## Er3Al5O12 (Ia-3d)
HSE06+D3 results
cell volume per atom: 10.4 Å^3/atom
expt.: volume 10.72 Å³/atom (102 K, diffraction)

## zircon-type ytterbium vanadate
r2SCAN+D4 results
m_spin(Yb): 0.96 μB

## calcium tetraborate (CaB₄O₇) (P2₁/c, monoclinic)
BEEF-vdW results
calculated bandgap energy: 5.77 eV

## trigonal tellurium (P3₁21, trigonal)
r2SCAN results
calculated bandgap energy: 0.43 eV
expt.: band gap 0.33 eV (298 K)

## chalcopyrite silver aluminum diselenide
OFR2 results
formation energy per atom: -0.64 eV atom⁻¹

## Fe3Al2Si3O12 (Ia-3d)
vdW-DF-cx results
cell volume per atom: 9.6 Å^3/atom
expt.: volume 9.51 Å³/atom (diffraction)

## Al₃Na₅F₁₄ (P4/mnc, tetragonal)
PBE0 results
formation energy per atom: -3.40 eV atom⁻¹
expt.: formation enthalpy -7580 kJ/mol (298 K, thermochemical tables)

## trirhenium nonachloride (ReCl₃) (R3̄m, rhombohedral)
r2SCANh results
formation energy per atom: -0.88 eV atom⁻¹
expt.: formation enthalpy -264 kJ/mol (298 K)

## YAG (yttrium aluminium garnet)
revPBE+D3 results
formation energy per atom: -3.25 eV atom⁻¹
expt.: formation enthalpy -7177 kJ/mol (298 K, calorimetry)

## Li2SO4·H2O (P21), on the r2SCAN structure
an optimally tuned hybrid results
calculated bandgap energy: 10.26 eV

## SrIn2O4 (Pnma)
vdW-DF2 results
formation energy per atom: -2.17 eV atom⁻¹

## zincblende zinc(II) sulfide
PBE0 results
isotropic modulus of rigidity: 35.1 GPa
tensile modulus (isotropic): 91.2 GPa
ν_iso: 0.300
c11: 104 GPa
c12: 61.6 GPa
c13: 61.6 GPa
expt.: shear modulus 30.9 GPa (isotropic average of measured elastic constants), Young's modulus 74 GPa (polycrystal, CVD, treated at high temperature and pressure), Poisson's ratio 0.28 (Cleartran), C11 104.6 GPa (zincblende, 300 K), C12 65 GPa (cubic, single crystal)

## CuCrO2 (R-3m)
PBE+D3 results
formation energy per atom: -1.40 eV atom⁻¹
expt.: formation enthalpy -670.8 kJ/mol (delafossite 3R, powder, 298 K, third-law analysis of literature emf data with measured heat capacity)

## boron nitride (BN) (F4̄3m, cubic)
PBE0 results
cell volume per atom: 5.8 Å^3/atom
expt.: volume 5.91 Å³/atom (diffraction)

## cubic calcium difluoride
r2SCAN results
bulk modulus: 90 GPa
expt.: bulk modulus 84 GPa

## CoSn-type PbRh
PBE0 results
formation energy per atom: -0.33 eV atom⁻¹
expt.: formation enthalpy -33 kJ/mol (high-temperature direct synthesis calorimetry)

## half-Heusler BiPdGd
HSE06+D3 results
calculated min. direct gap: 0.85 eV
expt.: band gap 0.07 eV (polycrystal, thermal activation of resistivity above room temperature)

## chalcopyrite zinc tin diphosphide (I4̄2d, tetragonal)
HSEsol results
clamped-ion dielectric permittivity ε(∞): 9.73
expt.: electronic permittivity 8.08 (chalcopyrite, 300 K)

## MgCu2 (Fd-3m)
HSE06 results
length of lattice vector a: 7.070 angstrom
expt.: a = 7.027 Å (C15 Cu2Mg type)

## wurtzite beryllium monoxide
r2SCAN0 results
c33: 526 GPa
c44: 156 GPa
c66: 176 GPa
expt.: C33 494 GPa (bromellite, 298 K), C44 147.7 GPa (wurtzite, 298 K, ultrasonic), C66 167 GPa (from X-ray data)

## HgIn2Te4 (I-42m)
vdW-DF-cx results
length of lattice vector a: 6.212 angstrom
cell parameter along the c axis: 12.501 angstrom
expt.: a = 6.186, c = 12.37 Å (defect stannite)

## In₃Gd (Pm3̄m, cubic)
rVV10 results
remark: in its own antiferromagnetic order
net spin moment: 0.00 μ_B/atom

## NaCl-type lutetium(III) nitride
rVV10 results
cell volume per atom: 13.8 Å^3/atom
expt.: volume 13.53 Å³/atom (diffraction)

## Ag₃Ba₄Ge₂₀ (Pm3̄n, cubic)
RPBE results
formation energy per atom: -0.25 eV atom⁻¹

## alpha-SnS (Pnma)
HSEsol results
cell volume per atom: 23.7 Å^3/atom
expt.: volume 24.19 Å³/atom (diffraction)

## calcium zinc oxysulfide (CaZnOS) (P6₃mc, hexagonal), at the r²SCAN equilibrium geometry
QSGW results
calculated bandgap energy: 5.30 eV
expt.: band gap 3.7 eV (hexagonal)

## zinc hexathiohypodiphosphate (Zn₂P₂S₆) (C2/m, monoclinic), r2SCAN+rVV10 optimized structure
PBE0 results
calculated bandgap energy: 3.87 eV
expt.: band gap 3.4 eV

## alpha-quartz germanium oxide
PBEsol results
calculated min. direct gap: 3.41 eV
expt.: band gap 6.6 eV (hexagonal, quartz type)

## cadmium thiogallate (CdGa₂S₄)
LAK results
cell volume per atom: 23.7 Å^3/atom
expt.: volume 22.37 Å³/atom (diffraction)

## Fe₂BaSe₃ (Pnma, orthorhombic)
r2SCANh results
m_spin(Fe): 3.35 μB
expt.: ordered moment 2.75 μB (for Fe, 5 K, neutron powder diffraction)

## kyawthuite (bismuth antimonate)
BLYP results
ε(0): 20.1
expt.: static permittivity 19.3 (powder, microwave dielectric measurement)

## Pd2TiIn (Fm-3m)
r2SCAN+rVV10 results
m_spin(Ti): 0.00 μB